Within WC, Lu2ScS4 (space group Cm, no. 8) is found to have a mean density of states in a window of roughly ±0.4 eV centred on EF of 0.275 states/eV per atom. Sr4Mn4Sn3Ge (space group I4mm, no. 107) was studied in HSE06 (remark: not the ground state), where its mean density of states in a window of roughly ±0.4 eV centred on EF equals 0.266 states/eV per atom, its spin polarisation in the vicinity of the Fermi level equals -33.43 % and its highest spin magnetic moment among all atomic sites equals 4.579 μB. Ta3TiV2C6 (space group P3m1, no. 156) was studied in HSE06, where its mean density of states in a window of roughly ±0.4 eV centred on EF equals 0.310 states/eV per atom. Within HSE03, SrNi2Ge2 (space group Fmmm, no. 69) is found to have a mean density of states in a window of roughly ±0.4 eV centred on EF of 0.471 states/eV per atom. As (space group P-3m1, no. 164) was studied in r²SCAN+D3(BJ), where its mean density of states in a window of roughly ±0.4 eV centred on EF equals 0.120 states/eV per atom and its max. Γ phonon freq. (computed cell) equals 306.7 cm-1. Within SG4, rutile WO2 (space group P42/mnm) is found to have a mean density of states in a window of roughly ±0.4 eV centred on EF of 0.271 states/eV per atom. Within LDA, Sn7Ge (space group I-42m, no. 121) is found to have a mean density of states in a window of roughly ±0.4 eV centred on EF of 0.494 states/eV per atom and a max. Γ phonon freq. (computed cell) of 155.8 cm-1. Within TM, Ta2TiFe3Co3Si3 (space group Imm2) is found to have a mean density of states in a window of roughly ±0.4 eV centred on EF of 0.366 states/eV per atom, a spin polarisation in the vicinity of the Fermi level of 93.25 % and a highest spin magnetic moment among all atomic sites of 0.969 μB. Within optB88-vdW, Nb9Fe2Ru (space group C2/m, no. 12) (+2% biaxial strain in the (001) plane) is found to have a mean density of states in a window of roughly ±0.4 eV centred on EF of 0.863 states/eV per atom. Within rVV10, Ge3Bi2Se2Te4 (space group R3m, no. 160) is found to have a mean density of states in a window of roughly ±0.4 eV centred on EF of 0.263 states/eV per atom. TaNb5S6 (space group P-31m) (+1% biaxial strain in the (0001) plane) was studied in HSE06, where its mean density of states in a window of roughly ±0.4 eV centred on EF equals 0.496 states/eV per atom, its ΔE vs. the undeformed cell equals 2.739 meV atom⁻¹ and its direction-averaged in-plane stress σip (positive for tension) equals 3.236 GPa. Within PBEsol, MgPbGeO4 (space group Pmc21, no. 26) is found to have a mean density of states in a window of roughly ±0.4 eV centred on EF of 0.155 states/eV per atom, a Voigt–Reuss–Hill shear modulus of 39.43 GPa, an E_VRH of 99.56 GPa, a νH of 0.263, a longitudinal sound speed in the polycrystalline material of 4.251 km/s and a S-wave velocity of the polycrystalline material of 2.413 km/s. Within WC, Nb11Ni (space group Immm) is found to have a mean density of states in a window of roughly ±0.4 eV centred on EF of 1.106 states/eV per atom. Within optB88-vdW, Pb8Si7C (space group R3m, no. 160) (on the lattice of Sn8Si7C) is found to have a mean density of states in a window of roughly ±0.4 eV centred on EF of 0.175 states/eV per atom. Pt4NiPd3Si4 (space group I-42m, no. 121) was studied in r2SCAN, where its mean density of states in a window of roughly ±0.4 eV centred on EF equals 0.164 states/eV per atom. Within HSE06, Ti4PtCu (space group Cmmm, no. 65) is found to have a mean density of states in a window of roughly ±0.4 eV centred on EF of 0.545 states/eV per atom. Within HSE06, LaAuGa (space group Imm2, no. 44) is found to have a mean density of states in a window of roughly ±0.4 eV centred on EF of 0.367 states/eV per atom. LuWO4 (space group P2/c, no. 13) (at 15 GPa) was studied in BEEF-vdW, where its mean density of states in a window of roughly ±0.4 eV centred on EF equals 0.489 states/eV per atom. Ti3MoGe2 (space group P2/m, no. 10) was studied in HSE12s+SOC, where its mean density of states in a window of roughly ±0.4 eV centred on EF equals 0.578 states/eV per atom. Within LAK, W2N (space group Pmmn) is found to have a mean density of states in a window of roughly ±0.4 eV centred on EF of 0.330 states/eV per atom. eta-Mn3N2 (+1.5% biaxial strain in the (001) plane) was studied in r2SCAN, where its mean density of states in a window of roughly ±0.4 eV centred on EF equals 0.283 states/eV per atom, its max. Γ phonon freq. (computed cell) equals 653.2 cm-1, its highest spin magnetic moment among all atomic sites equals 3.604 μB and its ΔE vs. the undeformed cell equals 4.388 meV atom⁻¹. Measurements on unstrained Mn3N2 (I4/mmm) find an ordered moment of 3.4 μB (for Mn, 11 K, neutron powder diffraction). Within PBEsol, Ni2PdSn (space group P4/mmm) is found to have a mean density of states in a window of roughly ±0.4 eV centred on EF of 0.754 states/eV per atom, a Voigt–Reuss–Hill shear modulus of 78.63 GPa, an E_VRH of 206.6 GPa, a max. Γ phonon freq. (computed cell) of 259.7 cm-1, a νH of 0.314 and a longitudinal sound speed in the polycrystalline material of 5.258 km/s. VAu4 (space group C2/m) was studied in PBEsol, where its mean density of states in a window of roughly ±0.4 eV centred on EF equals 0.763 states/eV per atom, its max. Γ phonon freq. (computed cell) equals 200.0 cm-1 and its highest spin magnetic moment among all atomic sites equals 2.022 μB. Measurements on VAu4 (I4/m) find an ordered moment of 1 μB (for V, pulsed-field magnetization). Within LDA, Ti2IrPtGe2 (space group P-4m2, no. 115) is found to have a mean density of states in a window of roughly ±0.4 eV centred on EF of 0.902 states/eV per atom and an energy of mixing ΔE_mix (reference states: TiPtGe and TiIrGe, both in space group F-43m) of -0.115 meV atom⁻¹.